## AlInO₃ (R3m)
PBEsol results
remark: doubtful
directionally averaged hole effective mass (harmonic mean): 1.458 mₑ

## AgCuSc₂Se₄ (Cm), under 1.5 GPa
HSE06 results
calculated Eg: 1.77 eV

## AlGa₃As₂Sb₂ (R3m), uniaxial [11̄00] strain of +2%
MACE-MPA-0 (machine-learned potential) results
wavenumber of the lowest-lying optical phonon at the Brillouin zone centre (negative if imaginary): 40.44 cm^-1

## Y3SbBi2 (P-3m1)
PBEsol results
B0: 62 GPa

## YFI₂ (P6₃/mmc), (112̄0)-plane biaxial strain: +1.5%
vdW-DF results
remark: without LO-TO splitting
ω_max(Γ): 280 cm^-1

## GaCd₂NaO₄ (I4̄2m)
r²SCANh+SOC results
calculated Eg: 2.24 eV

## GaIn₅P₅As (P3m1)
MACE-MPA-0 (machine-learned potential) results
cell volume per atom: 26.2 Å³/atom

## Tl₄AsBi₃ (P4̄3m)
PBEsol results
ΔHf: 0.23 eV per atom

## Ga5PAs2Sb2 (R3m)
HSE06 results
remark: doubtful: the gap is so narrow that the bands may be inverted
electron effective mass m*: 0.05 mₑ

## PbSc2RuO6 (R3), +2% biaxial strain in the (0001) plane, other dimensions held
PBEsol results
wavenumber of the lowest-lying optical phonon at the Brillouin zone centre (negative if imaginary): 58.66 cm^-1

## Cd2BeSSe2 (P3m1)
PBEsol results
ΔHf: -0.61 eV per atom

## GaInSTe (P3̄m1), (0001)-plane biaxial strain: -1%
PET-MAD-S 1.6+D3(BJ) (machine-learned potential) results
cell volume per atom: 27.6 Å³/atom

## AuGeSb (P2₁3)
HSE06 results
isotropic shear modulus μ (Hill approximation): 34.16 GPa
E_VRH: 90.82 GPa
elastic modulus C11: 172.3 GPa
elastic modulus C12: 46.80 GPa
elastic modulus C44: 22.19 GPa
ν (Hill average): 0.329

## GaCuGe (F4̄3m)
HISS results
wavenumber of the lowest-lying optical phonon at the Brillouin zone centre (negative if imaginary): 137.9 cm^-1

## ordered Sn₀.₅Ge₀.₅ (Imm2)
r2SCAN results
remark: without LO-TO splitting
ω_max(Γ): 265 cm^-1

## BiAuS₂ (R3̄m), (0001)-plane biaxial strain: -1.5%
WC results
strain energy per atom: 1.802 meV atom⁻¹
average in-plane stress (tensile positive): -0.677 GPa

## CdMg₂P₂ (P3m1)
TASK results
directionally averaged hole effective mass (harmonic mean): 0.417 mₑ

## AuAgBa₂O₄ (C2/m), +2.25% [100]/[001] shear strain
r2SCAN results
remark: without LO-TO splitting
ω_max(Γ): 550 cm^-1

## Sn5Se4Te (Immm)
PET-OMat-S (machine-learned potential) results
wavenumber of the lowest-lying optical phonon at the Brillouin zone centre (negative if imaginary): -48.47 cm^-1

## CoCs₂S₂F (P3̄m1)
PBEsol results
θD from elastic constants: 291.3 K

## HgCd3Te4 (I-42m)
r2SCAN results
remark: without LO-TO splitting
ω_max(Γ): 150 cm^-1

## RhMn (Pm3̄m), (110)-plane biaxial strain: +0.8%
r2SCAN results
DOS within ~0.2 eV of EF: 0.845 states/eV per atom
Fermi-surface average of vF: 3.987 10⁵ m/s
spin polarisation of the electronic states near the Fermi level: 65.70 %
maximum local spin moment: 3.783 μB
strain energy per atom: 1.971 meV atom⁻¹
average in-plane stress (tensile positive): 2.583 GPa
observed: unstrained RhMn (tetragonal CuAu (L1_0) type, P4/mmm): ordered moment 2.3 μB (for Mn, 77 K, neutron diffraction)

## In₂Au (Fm3̄m), +1.6% [111] uniaxial strain, lateral dimensions fixed
PBEsol+SOC results
wavenumber of the lowest-lying optical phonon at the Brillouin zone centre (negative if imaginary): 114.1 cm^-1

## HgMn₃Te₄ (R3m)
HSE06 results
remark: not the ground state
maximum local spin moment: 4.707 μB

## V2AlZn5 (C222)
AM05 results
remark: doubtful: it includes the strain energy of another functional's geometry
ΔHf: 0.09 eV per atom

## SnAlTa (Imma)
PBEsol results
ΔHf: 0.07 eV per atom

## NiCaSi₂ (R3m)
WC results
DOS within ~0.2 eV of EF: 0.377 states/eV per atom
Fermi-surface average of vF: 4.700 10⁵ m/s

## ZnTe (F-43m), +3% shear strain between [001] and [110]
r2SCAN results
remark: without LO-TO splitting
ω_max(Γ): 179 cm^-1
observed: unstrained ZnTe (zinc blende, F-43m): highest zone-centre phonon 177 cm⁻¹ (single crystal, 300 K, off-resonance Raman)

## SnCu₂Ag₂ (I4mm)
r²SCAN-L results
cell volume per atom: 16.9 Å³/atom

## PdTl₂ClBr₃ (Amm2)
HSE06 results
calculated Eg: 2.04 eV

## Ruddlesden-Popper Sr3Fe2O6 (I4/mmm), +1.5% shear strain between [001] and [110]
rigid-ion Morse (force field) results
remark: not the ground state
wavenumber of the lowest-lying optical phonon at the Brillouin zone centre (negative if imaginary): 72.72 cm^-1

## CaLaS2 (P4/mmm)
PET-MAD-S 1.6 (machine-learned potential) results
ΔHf: -2.39 eV per atom